Simulation summary

When CdSnSe2 (C2/m) is calculated with PBEsol, the volume is 24.2 Å³ per atom.
We ran PET-OMat-S (machine-learned potential) on ZnCd3SSe2Te (Cm) and found that its volume is 28.7 Å³ per atom.
When In4PAsBi2 (P-42m) is calculated with PBEsol, the volume is 32.0 Å³ per atom.
We ran r2SCAN+D3(BJ) on ordered TaTe1.25Se0.75 (Cm) and found that its volume is 25.4 Å³ per atom.
When MoCo5 (P-62m) is calculated with optB88-vdW, the volume is 11.2 Å³ per atom.
When MnGa2Sn6 (P-62m) is calculated with PBEsol (remark: not the ground state), the volume is 22.4 Å³ per atom.
As measured, Au3In (Pmmn) has a volume of 17.98 Å³/atom (diffraction). When Au3In (Pmm2) is calculated with r2SCAN, the volume is 18.7 Å³ per atom.
When Sc3YO6 (P3m1) is calculated with r2SCAN, the volume is 11.6 Å³ per atom.
In the lab, InTe (Fm-3m) shows a volume of 29.22 Å³/atom (diffraction). We ran LDA on InTe (Pnnm) and found that its volume is 28.0 Å³ per atom.
When ordered AuBr1.5Cl0.5 (Pm) is calculated with BEEF-vdW (remark: doubtful: it relaxed to a cell whose proportions differ from the given one's by over 8%), the volume is 33.7 Å³ per atom.
We ran PBEsol on Ta3Pd (Pm-3n) and found that its volume is 16.9 Å³ per atom.
When MoRu3Al2 (P4/mmm) is calculated with HSE06, the volume is 13.6 Å³ per atom.
We ran PBEsol on ScHf2Pt3 (P4/mmm) and found that its volume is 17.8 Å³ per atom.
When GaAl4N2P3 (I-4m2) is calculated with AM05, the volume is 15.7 Å³ per atom.
We ran PBEsol on AlIn2Se2O2 (C2/m) and found that its volume is 17.0 Å³ per atom.
When Na3AlAsP (C2/m) is calculated with r2SCAN+D3(BJ)-ATM, the volume is 22.6 Å³ per atom.
We ran HSE06 on Y2Pt2Sn (Immm) and found that its volume is 21.8 Å³ per atom.
When IrSi2 (I4/mcm) is calculated with r2SCAN, the volume is 14.3 Å³ per atom.
We ran PET-OMat-S (machine-learned potential) on chalcopyrite CuGaTe2 (I-42d) and found that its volume is 28.2 Å³ per atom.
When Mg5Au3 (Cmmm) is calculated with PET-OMat-S (machine-learned potential), the volume is 18.9 Å³ per atom.
Experiment gives PbSe (Fm-3m) a volume of 28.67 Å³/atom (298 K, diffraction). We ran r2SCAN+rVV10 on rock-salt PbSe (Fm-3m) and found that its volume is 28.9 Å³ per atom.
When TaPt2Ag (P4/mmm) is calculated with r2SCAN, the volume is 16.3 Å³ per atom.
We ran r2SCAN+D3(BJ) on Ca3AtI5 (R3) and found that its volume is 41.0 Å³ per atom.
When unstrained Ta3AlC2 (P63/mmc) is measured, the volume is 13.18 Å³/atom (293 K, diffraction). When Ta3AlC2 (P63/mmc) (+0.5% uniaxial strain along [1-100]) is calculated with PET-OMAD-S (machine-learned potential), the volume is 13.1 Å³ per atom.